DFT results

When intermetallic Zr3IrNi2Zn3 [P-62m] is calculated with DFT (PBEsol), the elastic constant C44 is 71.27 GPa, the Poisson's ratio (Hill average) is 0.346, the longitudinal speed of sound in a polycrystal is 4.919 km/s, the transverse speed of sound in a polycrystal is 2.390 km/s and the elastic Debye temperature is 320.4 K.
We ran optB86b-vdW on BaPt2BAs [I4mm] and found that its density of states within about 0.2 eV of the Fermi level is 0.622 states/eV per atom.
We ran DFT (PBEsol) on intermetallic TiPdNiAu [I-4m2] (remark: without LO-TO splitting) and found that its highest zone-center phonon is 232 cm-1.
When barium hafnium oxide (Ba2HfO4) [I4/mmm] is calculated with PET-OMAD-S (machine-learned potential), the mean lattice thermal conductivity at 300 K is 3.340 W/(m K), the lattice thermal conductivity across the c axis at 300 K is 3.819 W/(m K), the lattice thermal conductivity along the c axis at 300 K is 2.382 W/(m K) and the mean lattice thermal conductivity at 300 K with a single isotope of each element is 3.346 W/(m K).
When BaSr2ZrAl2O9 [P-3m1] (+1% biaxial strain in the (0001) plane) is calculated with PET-OMat-S (machine-learned potential), the energy relative to the unstrained cell is 2.083 meV/atom and the mean in-plane stress, positive in tension is 2.616 GPa.
When RbNCO [R3m] is calculated with DFT (PBEsol), the static dielectric constant is 4.1.
When hafnium selenide (HfSe3) [P21/m] (+2.25% shear strain between [100] and [010]) is calculated with rVV10 (remark: doubtful: the smearing may have much effect on the result; without LO-TO splitting), the highest zone-center phonon is 258 cm-1. As measured, unstrained HfSe3 (P21/m) has a highest zone-centre phonon of 296 cm⁻¹ (Ag diatomic Se-Se stretch, Raman).
When molybdenum indium gallium oxide (Mo2InGaO6) [Pm] is calculated with r2SCAN meta-GGA, the lowest optical phonon at the zone centre (negative if imaginary) is -80.62 cm⁻¹.
We ran r2SCAN meta-GGA on gallium aluminum arsenide (Ga6AlAs7) [R3m] (remark: without LO-TO splitting) and found that its highest zone-center phonon is 379 cm-1.
When Zr2SiSb3 [P-4m2] is calculated with MS2, the density of states within about 0.2 eV of the Fermi level is 0.301 states/eV per atom.
When BaSrScNbO6 [Cm] (+0.5% biaxial strain in the (001) plane) is calculated with RS-DDH, the computed smallest direct gap is 4.838 eV.
When CdSnSTe [Pmm2] (on the lattice of CdHgSTe) is calculated with HSE06 hybrid DFT (remark: without LO-TO splitting), the highest zone-center phonon is 269 cm-1.
We ran DFT (PBEsol) on intermetallic BaBi [P-62m] and found that its bulk modulus is 28 GPa.
When YScO4 [Cm] (+2% biaxial strain in the (010) plane) is calculated with HSE06 hybrid DFT, the computed smallest direct gap is 5.460 eV.
We ran r2SCANh on lanthanum copper tin sulfide (LaCuSnS3) [P21/m] (-1% biaxial strain in the (001) plane) and found that its computed smallest direct gap is 2.287 eV.
When alpha-BiB3O6 [C2] is calculated with r2SCAN meta-GGA, the volume is 11.3 Å³/atom. Measurements on BiB3O6 (C2) find a volume of 11.13 Å³/atom (diffraction).
We ran TM on GeSc2Te4 [R3m] and found that its density of states within about 0.2 eV of the Fermi level is 0.215 states/eV per atom.
When ZrSSe [P21/m] (-0.75% biaxial strain in the (100) plane) is calculated with HSE06+D3, the computed smallest direct gap is 1.475 eV, the energy relative to the unstrained cell is 1.370 meV/atom and the mean in-plane stress, positive in tension is -1.118 GPa.
We ran LDA+SOC on strontium palladium platinum germanide (Sr2PdPtGe6) [Amm2] and found that its density of states within about 0.2 eV of the Fermi level is 0.330 states/eV per atom.
We ran PET-MAD-S 1.6 (machine-learned potential) on niobium telluride (NbTe) [P63/mmc] and found that its volume is 21.6 Å³/atom.
When hafnium zirconium tin telluride (HfZrSn2Te8) [I-4m2] is calculated with MACE-MPA-0 (machine-learned potential), the volume is 35.6 Å³/atom.
When WZ InP (-3% biaxial strain in the (10-10) plane) is calculated with PBEsol on HSE06 bands with spin–orbit coupling, the electron mobility at 300 K (mean over directions) is 1089 cm²/(V s), the electron mobility at 300 K (in the strained plane, on average) is 951.8 cm²/(V s), the electron mobility at 300 K (normal to the strained plane) is 1364 cm²/(V s), the hole mobility at 300 K (mean over directions) is 269.8 cm²/(V s), the hole mobility at 300 K (in the strained plane, on average) is 348.1 cm²/(V s) and the hole mobility at 300 K (normal to the strained plane) is 113.2 cm²/(V s). In experiments on unstrained InP (cubic, F-43m), the hole mobility is 150 cm²/(V s) (300 K). In experiments on unstrained InP (sphalerite, F-43m), the electron mobility is 4600 cm²/(V s) (298 K).
We ran DFT (PBEsol) on intermetallic CaAu2AgZn2 [P-3m1] (-1% biaxial strain in the (0001) plane) (remark: without LO-TO splitting) and found that its highest zone-center phonon is 194 cm-1.
When ordered In0.5Al0.5P [P-4m2] (+1.5% biaxial strain in the (100) plane) is calculated with GFN1-xTB (tight binding), the energy relative to the unstrained cell is 3.973 meV/atom and the mean in-plane stress, positive in tension is 1.776 GPa.
We ran HSE06+BSE on magnesium hafnium titanium oxide (Mg2HfTiO6) [R3] and found that its binding energy of the lowest direct exciton is 1.184 eV, its energy of the lowest bright exciton is 4.430 eV and its refractive index at 589 nm with excitons is 2.183.
We ran DFT (PBEsol) on SnGeHgO2Cl2 [Cm] and found that its electron effective mass is 0.53 m_e.
When Mg3Zn3S4Te2 [P3m1] is calculated with r2SCAN meta-GGA, the hole mass (harmonic mean over directions) is 0.450 m_e.
When ScTiMn4 [F-43m] is calculated with r2SCAN meta-GGA (remark: doubtful; without LO-TO splitting), the highest zone-center phonon is 344 cm-1.
When Sn2HfSiO6 [R3] (-2% biaxial strain in the (0001) plane) is calculated with HSE06 hybrid DFT, the computed band gap is 2.66 eV.
When intermetallic TaMnIrAl [F-43m] (-0.75% uniaxial strain along [111]) is calculated with LAK, the volume is 14.3 Å³/atom.
We ran HSE06 hybrid DFT on Zr6PtPd [Pm-3] and found that its formation energy is -0.47 eV/atom.
We ran DFT (PBEsol) on Mg3P2 [P-3m1] and found that its lowest optical phonon at the zone centre (negative if imaginary) is 162.3 cm⁻¹, its mean electronic relative permittivity is 9.298, its mean linear thermal expansion coefficient at 300 K is 15.50 10⁻⁶/K, its thermal expansion coefficient across the c axis at 300 K is 13.29 10⁻⁶/K, its thermal expansion coefficient along the c axis at 300 K is 19.93 10⁻⁶/K and its mean Grüneisen parameter at 300 K is 1.538.